First-principles data

Crystal	Symmetry	Method	Volume per atom [Å³/atom]	measured
L12 Pt3Mn	Pm-3m	r2SCAN meta-GGA	14.9	volume = 14.83 Å³/atom (diffraction)